Simulation summary

CaLa3 (space group P-6m2) by PET-OMAD-S (machine-learned potential) → volume 36.1 Å³ per atom
NiCN2 (space group R-3m) by HSE06 hybrid DFT → volume 10.1 Å³ per atom [experiment: NiCN2 (P63/mmc): volume 9.98 Å³/atom (293 K, diffraction)]
LaO (space group Fddd) by r2SCAN meta-GGA → volume 25.4 Å³ per atom
Mn2SnTe4 (space group Cmmm) by DFT (PBEsol) (remark: not the ground state) → volume 25.7 Å³ per atom
TaIr4Al5 (space group P4/mmm) by HSE06 hybrid DFT → volume 13.9 Å³ per atom
BaSrIr2Ge6 (space group Amm2) by optPBE-vdW → volume 21.5 Å³ per atom
Nb6RhPt (space group Pm-3) by DFT-LDA → volume 16.4 Å³ per atom
ordered Ga0.75Al0.25N (space group R3m), +0.8% strain applied along the [11-20] axis by PET-OMat-S (machine-learned potential) → volume 11.5 Å³ per atom
HfSi (space group P63/mmc) by r2SCAN+SOC → volume 23.7 Å³ per atom [experiment: HfSi (Pnma): volume 16.97 Å³/atom (diffraction)]
half-Heusler TaRuSb by r2SCAN+rVV10 → volume 19.3 Å³ per atom
Lu5YO9 (space group P31m) by r2SCAN+D3(BJ) → volume 12.7 Å³ per atom
Ag2CdSnSTe3 (space group Cm), -3% uniaxial strain along [010] by r2SCAN+rVV10 → volume 30.4 Å³ per atom
Rh3Ir (space group Pm-3m), -1.5% strain applied along the [001] axis by r2SCAN meta-GGA → volume 13.7 Å³ per atom
ordered ZnAl1.5In0.5O4 (space group R-3m) by r2SCAN+D3(BJ)-ATM → volume 10.2 Å³ per atom
LaBiO2S (space group P3m1) by r2SCAN meta-GGA → volume 19.2 Å³ per atom
KSnBrI2 (space group P21/m) by optB88-vdW → volume 37.8 Å³ per atom
CdHg4STe4 (space group Imm2) by DFT-LDA → volume 31.8 Å³ per atom
ordered Cd0.25Mg0.75S0.75Se0.25 (space group R3m) by SOGGA → volume 23.8 Å³ per atom
Al5N2SbP2 (space group Cm) by SCAN+rVV10 → volume 16.7 Å³ per atom
Si2C (space group I-4m2) by r2SCAN meta-GGA → volume 13.0 Å³ per atom
Ba3Zn2P4 (space group C2/m) by r2SCAN+SOC → volume 25.9 Å³ per atom
Y2In2GaN5 (space group R-3m), (10-10)-plane biaxial strain: -1.5% by CHGNet 0.3.0 (machine-learned potential) → volume 13.0 Å³ per atom
LaNi4Ga (space group Cmmm) by PET-OMat-S (machine-learned potential) → volume 14.8 Å³ per atom
Ga2AlB2As5 (space group R3m) by DFT (PBEsol) → volume 18.9 Å³ per atom